| crystal | space group | case | experiment | theory | remark | result |
|---|---|---|---|---|---|---|
| MnCoNi₆ | #123 | neutral missing Co atom, supercell size: 32 atoms | - | r2SCAN | - | density of states within about 0.4 eV of the Fermi level 0.771 states/eV per atom; spin polarisation near the Fermi level -58.88 %; net spin moment of the cell 37.14 μB; largest spin moment on one atom 3.627 μB |
| Zn₄Sn₂SiGeN₈ | #1 | - | - | PBE+D3(BJ) | - | mean electron effective mass 0.16 m_e |
| InGaPAs | P3m1 | Pb substituting for In, 1 in 9 | - | HSE03 | - | largest spin moment on one atom 0.105 μB |
| chalcopyrite CuBS₂ | - | substitutional Cl on the S site, 1 out of 16 | CuBS2 (I-42d): optical gap = 3.61 eV (at an unstated temperature, by diffuse reflectance, on a powder) | PBE+D3 | - | calculated widest gap near the Fermi level 0.930 eV; calculated gap between filled and empty levels 0.000 eV |
| YGaAlN₃ | #9 | - | - | PET-MAD-S 1.6+D3(BJ) (machine-learned potential) | - | shear modulus (Hill average) 75.36 GPa; Young's modulus (Hill average) 197.3 GPa |
| Ti₅V₃Si₈ | #65 | neutral missing Ti atom (site 1 of 3), 32-atom cell, chemical potentials of the pure elements | - | r2SCAN | - | formation energy 1.57 eV |
| InGaAlP₃ | #156 | (11-20)-oriented surface, 4.0 Å thick film | - | PBE0@PBE | - | calculated smallest direct gap 3.482 eV |
| VCrMo2N4 | P-3m1 | (11-20) surface, 5.6 Å film | - | PBE | doubtful | work function 4.02 eV |
| MgCd₂ZnTe₄ | #8 | - | - | PBE | without LO-TO splitting | highest zone-center phonon frequency 243 cm-1 |
| WZrSb₂Cl₂ | #187 | - | - | r2SCAN+rVV10 | - | density of states within about 0.4 eV of the Fermi level 0.425 states/eV per atom |
| ordered WS₁.₅Se₀.₅ | #8 | nanosheet, 2-layer-thick film | - | HSE06@PBE | - | calculated smallest direct gap 1.927 eV |
| VTaC₂ | - | (11-20) surface slab, around 9 Å thick, {110} surface in the parent cubic setting, substitutional Mo on the outermost V sites | - | WC | - | work function 4.17 eV |
| zinc-blende MgSe | F-43m | (110) surface, 6.3 Å film | - | HSE06@PBE | - | ionization energy 6.53 eV |
| ordered Zr₀.₅Ti₀.₅O₂ | #4 | (001)-oriented surface, 15.2 Å thick film | - | PBEsol | - | surface energy 2.34 J/m2 |
| wurtzite InN | #186 | (11-20)-oriented surface, 5.3 Å thick film | - | rSCAN | - | ionization energy 5.48 eV |
| Cd₃SeTe₂ | #44 | (010)-oriented surface, 13.5 Å thick film | - | r2SCAN | - | ionization energy 5.63 eV |